S$_{3}$SeSn$_{2}$ (space group P3m1, #156), substitutional chlorine impurity at the sulfur site (site 1 of 3), 1-in-12 replacement
functional: PBE+D3(BJ)
lattice constant a: 3.732 Å
lattice constant c: 11.71 Å
mean distance from the doped site to its 3 nearest neighbours: 2.771 Å
change in volume per atom: 1.111 %

Ba2TiNbO6 (space group P4/mmm)
functional: GGA-PBE
density: 6.249 g/cm³
mean distance to the nearest neighbour: 2.207 Å
lattice constant a: 5.765 Å
lattice constant c: 4.088 Å
mean distance from Ba to its 12 nearest neighbours: 2.885 Å

Y2ScGaN4 (space group R3m), neutral Y vacancy (site 1 of 2), 32-atom cell, from the pure elements
functional: MACE-MPA-0 (machine-learned potential)
defect formation energy: 6.5 eV

fergusonite LuO$_{4}$Ta (010) (space group C2/c, #15), thickness t = 16.3 Å
functional: GGA-PBE
mean distance to the nearest neighbour: 1.939 Å
distance between the film's outermost nuclei: 15.54 Å
shortest distance between two atoms: 1.858 Å

zinc-blende BiIn (110), thickness t = 14.5 Å
functional: GGA-PBEsol
remark: doubtful: it includes the strain energy of another functional's geometry
surface energy: 0.3 J/m²

rock-salt InN (space group Fm$\bar{3}$m, #225)
functional: r²SCAN
remark: doubtful: the average over energy may be far from the value at the Fermi level itself, and can even change the other way
density of states within about 0.4 eV of the Fermi level: 0.076 states/eV per atom

Pd
functional: GGA-PBEsol
longitudinal speed of sound in a polycrystal: 4.750 km/s
transverse speed of sound in a polycrystal: 2.061 km/s
elastic Debye temperature: 284.0 K
measured: longitudinal speed of sound = 4.68 km/s (polycrystal), transverse speed of sound = 1900 m/s (fcc), Debye temperature = 283 K (fcc, 0 K, calorimetric)

N$_{3}$Nb$_{2}$Ta (space group P$\bar{6}$m2, #187), neutral vacancy on the niobium sublattice, supercell size: 24 atoms
functional: GGA-PBE
mean outward shift of the defect site's first shell of neighbours: 0.087 Å
largest shift of a host atom: 0.119 Å